zincblende gallium mononitride (F-43m), (110) facet, thickness t = 7.9 Å by PBE -> valence band maximum below the vacuum level 5.8 eV [experimental value: GaN (P63mc): ionisation energy = 7.5 eV (p-type; sum of electron affinity and band gap)]
tetragonal LaSbTe (P4/nmm), (100) facet, thickness t = 4.4 Å by PBEsol -> valence band maximum below the vacuum level 4.9 eV
tetragonal strontium titanium trioxide, (100) facet, thickness t = 5.4 Å by PBE -> valence band maximum below the vacuum level 5.5 eV [experimental value: SrTiO3 (cubic perovskite, Pm-3m): ionisation energy = 7.5 eV ((001) face, photoelectron spectroscopy)]
GeSiC2 (R3m), (11-20) surface, 6.3 Å film, hydrogen-capped by BLYP+D3 -> valence band maximum below the vacuum level 4.7 eV
cubic ZrOSe (P2_13), (001) facet, thickness t = 5.8 Å by PBEsol -> valence band maximum below the vacuum level 5.3 eV
Ga2AlAsSb2 (P3m1), (11-20) surface, 6.5 Å film by HSEsol -> valence band maximum below the vacuum level 5.3 eV
trigonal B2NP (P3m1), (11-20) facet, thickness t = 8.6 Å by revPBE -> valence band maximum below the vacuum level 4.5 eV
monoclinic Ga3AlN2P2 (Cm), (010) facet, thickness t = 5.3 Å by r2SCAN+D3(BJ) -> valence band maximum below the vacuum level 5.6 eV
trigonal ordered CdSe0.5Te0.5 (P3m1), (11-20) facet, thickness t = 6.6 Å by LDA -> valence band maximum below the vacuum level 5.8 eV
ScTeI, sheet by PBEsol (remark: doubtful) -> valence band maximum below the vacuum level 5.8 eV
monoclinic SiO2 (silicon(IV) oxide) (Cc), (010) facet, thickness t = 8.7 Å by PBEsol -> valence band maximum below the vacuum level 6.6 eV [experimental value: SiO2 (amorphous): ionisation energy = 9.4 eV]
NaBiS2 (sodium bismuth disulfide), (11-20)-oriented film, ~8 Å slab cut parallel to the {110} planes of the cubic parent structure by HSE06 -> valence band maximum below the vacuum level 5.2 eV